At the PET-MAD-S 1.6 (machine-learned potential) level, Cu2In2SSe3 [C2] shows an E$_f$ of -0.58 eV atom⁻¹.
At the DFT-HSE06 level, barium strontium tungsten oxide (Ba$_2$SrWO$_6$) [Fm$\bar{3}$m] (remark: without LO-TO splitting) shows a highest-frequency Γ mode without LO–TO splitting of 865 cm^-1.
At the HISS level, Cd1 Hg2 Se1 Te3 Zn1 [Cm] shows an electron effective mass of 0.07 m0.
At the HSE06+BSE level, β-BeO shows an E$_b$ (lowest direct exciton) of 0.725 eV, a first bright exciton energy E$_X$ of 8.560 eV and a BSE refractive index at 589 nm of 1.741. Measurements on BeO (bromellite (wurtzite type), P63mc) find a refractive index of 1.719 (at 589 nm). Measurements on BeO (wurtzite, P63mc) find an exciton binding energy of 175 meV.
According to DFT-PBEsol, O2 Si1 [Cc] has a volume per atom of 15.5 Å³ per atom. In experiments on it, the volume is 14.65 Å³/atom (diffraction).
At the GW (G0W0 from HSE06) level, Al1 Ga1 S2 Se1 [Cm] (+2.4% uniaxial strain along [010], other dimensions held) shows a theoretical minimum direct band gap of 3.682 eV.
According to revTPSS, cesium lanthanum oxide (CsLaO$_2$) [R3m] has an electron effective mass of 0.56 m0.
At the DFT (LDA) level, magnesium silver telluride (MgAgTe$_2$) [Amm2] shows a volume per atom of 24.5 Å³ per atom.
At the optB86b-vdW level, gamma′-Ni$_3$Al [Pm$\bar{3}$m] (+2% uniaxial strain along [001]) (remark: without LO-TO splitting) shows a highest-frequency Γ mode without LO–TO splitting of 333 cm^-1.
At the SCAN level, Ba1 Cl1 S1 Tl1 [R3m] shows a theoretical band-gap energy of 3.00 eV.
At the vdW-DF-cx level, indium cadmium fluoride (InCdF$_3$) [Pm$\bar{3}$m] shows an E$_f$ of -2.13 eV atom⁻¹.
At the DFT-HSE06 level, GaCuZn4As [P4/mmm] shows a density of states within about 0.2 eV of the Fermi energy of 0.297 states/eV per atom.